Simulation summary

We ran DFT-PBEsol on delta′-Ti2N (110) (5.8 Å thick film) and found that its WF is 3.33 eV.
We ran DFT-PBE on rhombohedral Ge1 Mg1 N2 (11-20) (space group R-3m) (4.4 Å thick film) and found that its WF is 4.19 eV.
When orthorhombic intermetallic NiAl2 (001) (space group Immm) (8.0 Å thick film) is calculated with DFT-r2SCAN, the WF is 4.16 eV.
We ran DFT-PBEsol on the (11-20) surface of MoWN2 (space group P-6m2) (5.7 Å film) and found that its WF is 4.48 eV.
We ran DFT-PBE on orthorhombic As3 Ga4 In1 Sb2 (010) (space group Imm2) (6.4 Å thick film) and found that its WF is 4.47 eV.
When the (11-20) surface of Y4AgHg2In (space group R-3m) (12.9 Å film) is calculated with DFT (LDA), the WF is 3.17 eV.
When the (010) surface of Ni2GaAs (space group Pmc21) (17.4 Å film) is calculated with DFT-PBE, the WF is 4.55 eV.
We ran DFT (LDA) on orthorhombic Ge2 Hf1 Si2 Ti1 (110) (space group F222) (8.6 Å thick film) and found that its WF is 4.05 eV.
When a sheet of hexagonal Nb1 S1 Se1 (space group P63mc) (1 ML) is calculated with DFT (LDA) (remark: doubtful), the WF is 5.91 eV.
When monoclinic intermetallic NiTi (010) (space group P21/m) (9.9 Å thick film) is calculated with DFT-PBEsol, the WF is 4.35 eV.
We ran rev-vdW-DF2 on trigonal Pt1 Se1 Te1 (11-20) (space group P3m1) (5.9 Å thick film) and found that its WF is 5.19 eV.
We ran DFT-PBEsol on the (111) surface of L12 FeNi3 (space group Pm-3m) (4.0 Å film) and found that its WF is 5.13 eV.
When the (10-10) surface of sudburyite (PdSb) (space group P63/mmc) (10.6 Å film) is calculated with DFT (LDA), the WF is 4.79 eV.
We ran DFT-PBE on h-TiAl2 (010) (6.0 Å thick film) and found that its WF is 4.23 eV.
When a (001) film of Pd (about 10 Å thick, with Co for the outermost Pd) is calculated with DFT-PBEsol, the WF is 4.57 eV.
We ran revPBE on monoclinic As3 P1 Ta2 (010) (space group Cm) (8.3 Å thick film) and found that its WF is 4.46 eV.
We ran DFT-PBEsol on Ge-site Ga (GaGe) in a sheet of Ge1 S2 Se2 Sn1 (with 16.7% gallium) (remark: doubtful) and found that its WF is 6.10 eV.
We ran DFT-PBEsol on monoclinic zirconium titanium silicide ZrTiSi2 (010) (space group P21/m) (5.5 Å thick film) and found that its WF is 3.94 eV.
When the (001) surface of Ta2B (space group Pbcn) (11.3 Å film) is calculated with DFT-PBEsol, the WF is 3.79 eV.
When the (010) surface of TiMo (space group Cmmm) (11.6 Å film) is calculated with WC, the WF is 4.67 eV.
We ran DFT-PBE on orthorhombic intermetallic CoNiCu (010) (space group Imm2) (3.5 Å thick film) and found that its WF is 4.49 eV.
We ran DFT-PBE on hexagonal molybdenum phosphide MoP (11-20) (space group P-6m2) (4.9 Å thick film) and found that its WF is 4.75 eV.
When a sheet of Ge4 H1 (Br substituted for the outermost H atoms) is calculated with DFT (LDA) (remark: doubtful), the WF is 5.62 eV.
We ran DFT-PBE on orthorhombic Nb1 O8 Ta1 V1 W1 (100) (space group Imm2) (10.0 Å thick film) and found that its WF is 3.91 eV.
We ran DFT-r2SCAN on the (110) surface of TiCrN2 (space group P4/mmm) (4.2 Å film) (remark: doubtful) and found that its WF is 3.19 eV.
When the (10-10) surface of Pt2Si (space group P-62m) (5.6 Å film) is calculated with DFT (LDA), the WF is 5.27 eV. In the lab, Pt2Si (I4/mmm) shows a work function of 5.17 eV (photoemission in ultrahigh vacuum).
We ran DFT-PBEsol on the (100) surface of Pt2GaSb (space group Pmn21) (7.6 Å film) and found that its WF is 4.66 eV.
When monoclinic scandium aluminum nitride Sc4AlN5 (100) (space group C2/m) (13.5 Å thick film) is calculated with DFT-PBEsol, the WF is 3.26 eV.
When tetragonal C1 N1 Ti1 Zr1 (110) (space group P4/mmm) (11.2 Å thick film) is calculated with r2SCAN+rVV10, the WF is 3.11 eV.
When orthorhombic intermetallic AgInBi (100) (space group Imm2) (8.0 Å thick film) is calculated with DFT-r2SCAN, the WF is 4.05 eV.
When hcp Lu (0001) (21.9 Å thick film) is calculated with DFT-r2SCAN, the WF is 3.47 eV. In experiments on Lu (P63/mmc), the work function is 3.3 eV (experimental value quoted from Michaelson's 1977 compilation).
We ran DFT-PBEsol on tetragonal yttrium indium nitride YInN2 (110) (space group P4/mmm) (4.8 Å thick film) and found that its WF is 3.72 eV.